First-principles data

DFT-PBE run on zinc blende InSb (F4̄3m, cubic) finished: volume per atom = 36.5 Å3/atom; vs measured: volume = 33.85 Å³/atom (diffraction)
EAM (force field) run on Co₆MoAl (P6̄m2, hexagonal), under biaxial strain of -0.8% in the (112̄0) plane finished: volume per atom = 12.2 Å3/atom
PBE+U run on Fe₃MgRb₂F₁₂ (C2/m, monoclinic) finished: volume per atom = 16.1 Å3/atom
DFT-r2SCAN run on CuVBr₂F (P2/m, monoclinic), at 2.5 gigapascals finished: volume per atom = 19.5 Å3/atom
DFT-PBE run on La₂Sb (I4/mmm, tetragonal), under biaxial strain of -0.8% in the (001) plane finished: volume per atom = 33.3 Å3/atom; vs measured: unstrained La2Sb (I4/mmm): volume = 32.32 Å³/atom (diffraction)
DFT-PBEsol run on LaSO (Cmce, orthorhombic), under uniaxial strain of +0.75% in the [100] direction finished: volume per atom = 18.9 Å3/atom; vs measured: unstrained LaSO (Cmce): volume = 19.43 Å³/atom (diffraction)
SevenNet-0 (machine-learned potential) run on SrCaBi (I4/mmm) finished: volume per atom = 37.1 Å3/atom
DFT-PBEsol run on HfZrO₄ (I4̄m2, tetragonal), under biaxial strain of +3% in the (001) plane finished: volume per atom = 14.3 Å3/atom
DFT-PBEsol run on TiZrSr₂O₆ (P4mm, tetragonal), at 4 gigapascals finished: volume per atom = 12.7 Å3/atom
MACE-MPA-0 (machine-learned potential) run on Ni₂CoGe₆ (I4/mmm, tetragonal) finished: volume per atom = 15.7 Å3/atom
non-SCC DFTB (tight binding) run on SiO₂ (Ima2, orthorhombic) finished: volume per atom = 16.8 Å3/atom; vs measured: SiO2 (P3221): volume = 12.55 Å³/atom (diffraction)
DFT-PBE run on TiHfSiGe (Pmm2, orthorhombic), at 8 gigapascals finished: volume per atom = 15.9 Å3/atom